DFT results

[r2SCAN] BaFeRhP2 (space group I-4m2): lowest optical phonon frequency at Γ (imaginary shown as negative) = 86.23 1/cm
[HSE06] Na2MgSnTe4 (space group P2/m): calculated band gap E_g = 0.0 eV
[M06-SX] GdMoN3 (space group Cmcm): largest atomic spin magnetic moment = 6.894 μB
[PET-MAD-S 1.6+D3(BJ) (machine-learned potential)] SrIn2O4 (space group Pnma), -3% (010) biaxial strain: atomic volume = 13 Å3/atom [experimental value: unstrained SrIn2O4 (Pnma): volume = 13.10 Å³/atom (diffraction)]